DFT-r2SCAN run on Mg2Cd2InAsSe4 in R3m finished: mean atomic volume = 27.8 Å³/atom
r²SCAN+D4 run on Hf2Zr2AsN4Br2 in R-3m, #166 finished: mean atomic volume = 17.1 Å³/atom
DFT-r2SCAN run on Zr5Fe24 in I-43m, #217 finished: mean atomic volume = 13.6 Å³/atom
r²SCAN+U run on Na2Ta4O11 in R-3c, #167, nonmagnetic calculation finished: mean atomic volume = 12.0 Å³/atom; vs experiment: Na2Ta4O11 (R-3c): volume = 11.99 Å³/atom (diffraction)
DFT-r2SCAN run on Pd4Pt2B in Fddd finished: mean atomic volume = 14.2 Å³/atom
DFT-r2SCAN run on B-Ta2O5 in C2/c finished: mean atomic volume = 12.0 Å³/atom; vs experiment: Ta2O5 (Pmmm): volume = 12.73 Å³/atom (diffraction)
DFT-r2SCAN run on Al2Si2O7 in P-1, #2 finished: mean atomic volume = 10.4 Å³/atom
DFT-r2SCAN run on La3ThSi8 in P6/mmm, #191 finished: mean atomic volume = 21.3 Å³/atom
HSE06+D3 run on SiS2F12 in R-3, #148 finished: mean atomic volume = 14.9 Å³/atom
DFT-r2SCAN run on AgCu2Sc3Se6 in C2/m, #12 finished: mean atomic volume = 21.4 Å³/atom
r²SCANh run on MgWO4 (magnesium tungsten oxide) in C2, #5 finished: mean atomic volume = 12.6 Å³/atom; vs experiment: MgWO4 (P2/c): volume = 10.98 Å³/atom (diffraction)
DFT-r2SCAN run on NiCuSi in P63/mmc finished: mean atomic volume = 11.2 Å³/atom
r²SCAN+rVV10 run on POF3 (phosphoryl trifluoride) in P-3m1, #164 finished: mean atomic volume = 24.4 Å³/atom
DFT-r2SCAN run on Y2IrO6 in P2_1/c, #14 finished: mean atomic volume = 13.0 Å³/atom
DFT-r2SCAN run on Ti2Al3Ge in Amm2, #38 finished: mean atomic volume = 15.8 Å³/atom
DFT-r2SCAN run on Cu2MgCr4S8 in R-3m, #166 finished: mean atomic volume = 16.8 Å³/atom